Q: What does r2SCAN give for Cu2BeSiS4 (I-4, #82)?
A: The V/N is 17 Å^3/atom.

In experiments on Ag2BaSnSe4 (I222), the band gap is 1.42 eV (298 K, diffuse reflectance).
Task: estimate the HSE06 result for Ag2BaSnSe4 (I222, #23).
Answer: calculated bandgap energy 0.9 eV